First-principles data

| Formula | Space group | Functional | Remark | Calculated energy gap [eV] | experiment |
|---|---|---|---|---|---|
| ilmenite-type ZnSnO3 | R-3 | HSE06 | - | 3.43 | optical gap = 3.7 eV (at an unstated temperature, by optical absorption) |
| YSbO4 | C2/c | HSE06 | - | 4.06 | - |
| Cs3NaMgSe2I2 | I-4m2 | HSE06 | - | 3.67 | - |
| ZrMo2O8 | P-31c | HSE06 | - | 4.49 | - |
| AgAuI2 | Ibam | HSEsol | - | 2.58 | - |
| SrCdSn2O6 | P-1 | HSE06 | - | 3.49 | - |
| Ga3S4 | Fd-3m | r2SCAN | - | 0.00 | - |
| CaAlO(BO3) | Cccm | HSE06 | - | 6.30 | - |
| SnICl | Pmn21 | rev-vdW-DF2 | - | 2.01 | - |
| CuAlS2 | P21 | HSE06 | - | 3.20 | CuAlS2 (chalcopyrite, I-42d): band gap = 3.5 eV (direct) |
| AuSi2P3 | Cc | HSE06 | - | 0.67 | - |
| Ga5As5H5IBr4 | Cm | HSE06 | - | 1.56 | - |
| Rb2(SeH)I | R3m | HSE06 | - | 4.17 | - |
| K2MgTe2 | Ibam | HSE06 | - | 3.26 | - |
| ordered Ba0.5Sr0.5B6O4N4 | C2 | HSE06 | - | 6.07 | - |
| PbSnS2 | P21/m | HSE06 | - | 1.21 | PbSnS2 (Pnma): optical gap = 1.05 eV |
| InSiAsO6 | P312 | HSE06 | - | 4.71 | - |
| HfOS | P4/nmm | HSE06 | - | 1.96 | - |
| B2O3 | P212121 | HSE06+D3 | - | 8.17 | B2O3 (α, hexagonal, P3121): band gap = 9.0 eV |
| ZnSi3ON4 | C2/m | HSE06 | - | 4.75 | - |
| ordered Ge0.75Si0.25O2 | P21/c | evGW0 | - | 5.52 | - |
| elpasolite-type K2LiFeF6 | - | r2SCAN | - | 2.66 | - |
| PmPd6H | R-3 | r2SCAN | 4f levels left out | 0.00 | - |
| YBi2O3Cl3 | P4/nmm | HSE06 | - | 3.74 | - |
| CuPt-ordered In2AsP | R3m | HSE06 | - | 0.77 | - |
| CuHgZnAlTe4 | I-4 | HSE06 with spin-orbit coupling | - | 1.26 | - |
| Hf2N2Te | Immm | HSE06 | - | 1.54 | - |
| CsRb4SnP3 | P21/c | HSE06 | - | 1.40 | - |
| SiO2 | Ibam | r2SCAN | - | 6.44 | SiO2 (amorphous, fused silica): band gap = 9.0 eV (298 K) |
| KVCl6 | I-4 | DD-RSH-CAM | - | 3.18 | - |
| Ba3TaNb5Si4O26 | Cm | HSE06 | - | 4.34 | - |
| CdSeS | P213 | r2SCAN+rVV10 | - | 1.26 | - |